First-principles data

cubic zinc telluride (ZnTe) (space group F$\bar{4}$3m) by LDA+U -> theoretical VBM–CBM gap 1.33 eV; vs expt.: band gap = 2.39 eV (2 K)
O3-NaScO$_{2}$, under uniaxial strain of +2.4% in the [0001] direction, other dimensions fixed by PET-MAD-S 1.6+D3(BJ) (machine-learned potential) (remark: without LO-TO splitting) -> highest Γ-point phonon frequency 529 cm^-1
GeBiSbTe4 (space group R3m) by HSE06 (remark: doubtful: the step to a band edge, which was taken from another method's bands, may not hold here) -> theoretical minimum direct energy gap 0.491 eV; vs expt.: GeBiSbTe4 (trigonal, R-3m): band gap = 0.2 eV
hexagonal SiO$_{2}$ (space group P6$_{4}$22), -1.6% equibiaxial strain in (0001) by HSE06+D3(BJ) -> theoretical VBM–CBM gap 7.50 eV; vs expt.: unstrained SiO2 (amorphous, fused silica): band gap = 9.0 eV (298 K)
zinc blende NbN by PBE -> longitudinal sound velocity v$_{l}$ (polycrystalline) 6.361 km s⁻¹, polycrystalline transverse sound velocity 2.086 km s⁻¹, Debye temperature Θ$_{D}$ from the average sound velocity 296.7 K; vs expt.: NbN (hexagonal epsilon-NbN, P63/mmc): longitudinal speed of sound = 8.77 km/s (ceramic, 300 K, ultrasonic interferometry), transverse speed of sound = 4.91 km/s (ceramic, 300 K, ultrasonic interferometry), Debye temperature = 738 K (ceramic, 300 K, from elastic constants, ultrasonic interferometry)
monoclinic strontium lanthanum palladium arsenide (SrLaPd$_{4}$As$_{4}$) (space group C2/m) by PBEsol -> heat of formation -0.87 eV/atom
trigonal tungsten molybdenum tantalum nitride (W$_{2}$MoTaN$_{4}$) (space group P3m1), under uniaxial strain of -3.6% in the [1$\bar{1}$00] direction, other dimensions fixed by PBEsol -> average nearest-neighbor distance 2.128 angstrom, shortest bond length from Ta to its first coordination sphere 2.202 angstrom, maximum first-shell bond length around tantalum 2.239 angstrom
W3MoS4Se4 (space group Pmm2) by HSE06@PBE -> theoretical VBM–CBM gap 1.29 eV
monoclinic Ni$_{3}$Cu$_{3}$InBi intermetallic (space group Pm), -0.5% equibiaxial strain in (001) by PBEsol -> maximum first-shell bond length around indium 2.814 angstrom, strain component in the direction normal to (001) 0.555 %
Gd2InSbO7 (space group Imma) by PBE+U -> lattice parameter a 7.416 angstrom, unit-cell edge length b 7.604 angstrom, lattice parameter c 10.61 angstrom
HfZrCN (space group R3m) by revTPSS -> N(E) within ~0.2 eV of E$_{F}$ 0.235 states/eV per atom, average Fermi velocity 8.701 10⁵ m/s
Sc5YN6 (space group P4/mmm) by vdW-DF-cx -> mean atomic volume 11.9 A^3/atom
Co9HoSi2 (space group I4_1/amd) by PBE (remark: 4f levels left out) -> theoretical E$_{CBM}$ − E$_{VBM}$ over the mesh k-points only (may exceed the true E$_{g}$, taken as 0 if below 0.1 eV) 0.00 eV
orthorhombic niobium oxide (NbO$_{2}$) (space group Pbcn) by PET-OMAD-S (machine-learned potential) -> mean atomic volume 11.6 A^3/atom; vs expt.: NbO2 (I41/a): volume = 11.69 Å³/atom (diffraction)
monoclinic ordered Hf$_{0.5}$Zr$_{0.25}$Ti$_{0.25}$Si (space group Pm), -0.8% equibiaxial strain in (010) by RPBE -> N(E) within ~0.2 eV of E$_{F}$ 0.249 states/eV per atom
orthorhombic ordered PdGe$_{0.5}$Si$_{0.5}$ (space group Pmn2$_{1}$), +1.5% equibiaxial strain in (001) by r²SCAN -> N(E) within ~0.2 eV of E$_{F}$ 0.228 states/eV per atom, total energy per atom referenced to zero strain 4.116 meV per atom, average of the two in-plane principal stresses (tension taken as positive) 2.926 GPa
TiBiO3 (space group Pm-3m) by PBEsol -> bulk modulus 195 GPa
orthorhombic zirconium niobium silicide (ZrNbSi$_{2}$) (space group Pmmm) by MACE-MPA-0 (machine-learned potential) -> heat of formation -0.42 eV/atom
CaH$_{4}$ZnO$_{4}$, two-dimensional crystal, biaxial strain ε$_{∥}$ = -0.5% by GLLB-SC -> electron effective mass 0.59 m₀
NiPtCuAl (space group F-43m) by PW91 -> mean atomic volume 13.2 A^3/atom
AuBe (space group R-3m) by LDA -> mean atomic volume 12.8 A^3/atom; vs expt.: AuBe (P213): volume = 12.71 Å³/atom (diffraction)
trigonal potassium palladium carbide (K$_{2}$PdC$_{2}$) (space group P$\bar{3}$m1), +2.4% strain applied along the [0001] axis by PET-MAD-S 1.6 (machine-learned potential) (remark: without LO-TO splitting) -> highest Γ-point phonon frequency 1773 cm^-1; vs expt.: unstrained K2PdC2 (P-3m1): highest zone-centre phonon = 1850 cm⁻¹ (powder, Raman)
monoclinic ordered GaP$_{0.5}$As$_{0.5}$ (space group Cm) by PET-OMat-S (machine-learned potential) -> mean atomic volume 22.3 A^3/atom
tetragonal ordered TiPtGe$_{0.5}$Si$_{0.5}$ (space group P$\bar{4}$m2), +1.5% equibiaxial strain in (001) by LDA -> lowest zone-centre optic mode frequency (negative when imaginary) 113.2 cm^-1